We ran DFT-HSE06 on CsRbK2CuAs2 in R3m and found that its density of states N(E) averaged over approximately EF ± 0.2 eV is 0.335 states/eV per atom, its spin polarisation in the vicinity of the Fermi level is -99.99 % and its max. atomic spin moment ms is 0.206 μB.
When GaAl₃N₃As in P3m1, #156 ((0001) plane strained biaxially by -2.4%, remaining dimensions unchanged) is calculated with DFT-PBEsol (remark: without LO-TO splitting), the highest-frequency Γ mode without LO–TO splitting is 733 cm^-1.
When CaLaPd2As2 in C2/m is calculated with DFT-HSE06, the computed electronic band gap is 0.00 eV.
When CrGaS3 in Cmc21 is calculated with optPBE-vdW, the average electron effective mass is 1.03 m0.
We ran r²SCAN+SOC on Sc2ZrGaC in P4/mmm and found that its density of states N(E) averaged over approximately EF ± 0.4 eV is 0.379 states/eV per atom.
We ran DFT-r2SCAN on AgSnGaF₆ in P312, #149 (-1% (112̄0) biaxial strain) and found that its E(ε) − E(0) is -0.298 meV/atom and its direction-averaged in-plane stress σip (positive for tension) is 0.220 GPa.
We ran DFT-r2SCAN on MgZn₄S₄Te in R3m, #160 and found that its wavenumber of the lowest-lying optical phonon at the Brillouin zone centre (negative if imaginary) is 35.40 cm^-1.
We ran DFT-r2SCAN on SrBiAsO₆ in P312, #149 (+2.4% (0001) biaxial strain) and found that its E(ε) − E(0) is 14.14 meV/atom and its direction-averaged in-plane stress σip (positive for tension) is 6.497 GPa.
We ran DFT-PBEsol on Ba₄Tl₃InAs₄ in Cm, #8 (remark: doubtful) and found that its static dielectric constant ε0 is 18.3.
When Ir₅RhCo₄ in Amm2, #38 is calculated with DFT-HSE06 (remark: doubtful: the cell isn't fully relaxed), the computed electronic band gap is 0.00 eV.
We ran PET-OMat-S (machine-learned potential) on ThNBr in P4/nmm, #129 (-1.5% (001) biaxial strain) and found that its V/N is 24.2 A^3/atom.
We ran DFT-r2SCAN on alpha-SnS in Pnma, #62 (+2% (100) biaxial strain) and found that its wavenumber of the lowest-lying optical phonon at the Brillouin zone centre (negative if imaginary) is 40.57 cm^-1, its κl,avg (300 K) is 2.371 W/m-K and its average lattice thermal conductivity of the isotopically pure crystal at 300 K is 2.424 W/m-K. In experiments on unstrained SnS (Pnma), the thermal conductivity is 2.42 W/(m K) (single crystal, 300 K, light flash and DSC).
When In2Sb2S3Te3 in R-3m is calculated with r²SCAN+D3(BJ), the V/N is 27.0 A^3/atom.
We ran HSE12s on Ti2NiAg in P4/mmm and found that its computed electronic band gap is 0.00 eV.
When CdYAsSe in R3m, #160 is calculated with DFT-HSE06, the average electron effective mass is 0.19 m0.
We ran vdW-DF2 on PN₂F₅ in P1, #1 and found that its computed smallest direct gap is 7.102 eV.
We ran r²SCAN+rVV10 on cubic perovskite SrFeO3 in Pm-3m (+1.5% biaxial strain in the (110) plane) and found that its density of states N(E) averaged over approximately EF ± 0.2 eV is 0.155 states/eV per atom, its spin polarisation in the vicinity of the Fermi level is 26.38 % and its max. atomic spin moment ms is 3.404 μB. In the lab, unstrained SrFeO3 (cubic perovskite, Pm-3m) shows an ordered moment of 2.7 μB (for Fe, 77 K, stoichiometric, helical order).
When In₂AlP₂As in I4̄m2, #119 is calculated with PET-OMAD-S (machine-learned potential), the K0 is 66 GPa.
We ran DFT (LDA) on roquesite (CuInS₂) (+3% (001) biaxial strain) and found that its wavenumber of the lowest-lying optical phonon at the Brillouin zone centre (negative if imaginary) is 73.09 cm^-1.
We ran rVV10 on SiSSe in Ima2 (at 6 GPa) and found that its wavenumber of the lowest-lying optical phonon at the Brillouin zone centre (negative if imaginary) is 113.8 cm^-1.
We ran PET-OMAD-S (machine-learned potential) on Mg5CdZn4Sn2 in I4/mmm and found that its E_f is -0.08 eV/atom.
When Y₂SeS₂ in C2/m, #12 is calculated with DFT (LDA), the average electron effective mass is 0.40 m0.
When Sc₂TiZnC in P4/mmm, #123 is calculated with DFT-PBEsol, the wavenumber of the lowest-lying optical phonon at the Brillouin zone centre (negative if imaginary) is 115.7 cm^-1.
We ran DFT-r2SCAN on InGaAs₂ in Pmc2₁, #26 and found that its wavenumber of the lowest-lying optical phonon at the Brillouin zone centre (negative if imaginary) is 44.32 cm^-1, its κl,avg (300 K) is 17.71 W/m-K and its average lattice thermal conductivity of the isotopically pure crystal at 300 K is 17.80 W/m-K. When In0.5Ga0.5As (alloy, F-43m) is measured, the thermal conductivity is 0.05 W/(cm K) (polycrystal, lattice part, minimum of the alloy series).
When AgAl in Amm2 is calculated with DFT-r2SCAN, the density of states N(E) averaged over approximately EF ± 0.2 eV is 0.226 states/eV per atom.
We ran DFT-PBEsol on BeHg₃S₂Se₂ in Fmm2, #42 (-1% (001) biaxial strain) and found that its wavenumber of the lowest-lying optical phonon at the Brillouin zone centre (negative if imaginary) is 22.88 cm^-1.
When Pb₄CdSe₅ in R3̄m, #166 is calculated with optB88-vdW (remark: doubtful: it includes the strain energy of another functional's geometry), the E_f is -0.56 eV/atom.
We ran DFT-PBEsol on RbAgC₂ in P4/mmm, #123 and found that its computed electronic band gap is 2.45 eV.
We ran PET-OMAD-S (machine-learned potential) on ZnGa₄As₄S in R3m, #160 and found that its E_f is -0.39 eV/atom.
When InTaO₄ in Cmmm, #65 is calculated with DFT-HSE06, the wavenumber of the lowest-lying optical phonon at the Brillouin zone centre (negative if imaginary) is 24.37 cm^-1.
We ran DFT-PBEsol on AuCuSc2Te4 in I-42m (on the lattice of AuCuIn2Te4) (remark: without LO-TO splitting) and found that its highest-frequency Γ mode without LO–TO splitting is 237 cm^-1.
We ran AM05 on Mg₆NPSb₂ in Fm3̄m, #225 and found that its computed smallest direct gap is 0.645 eV.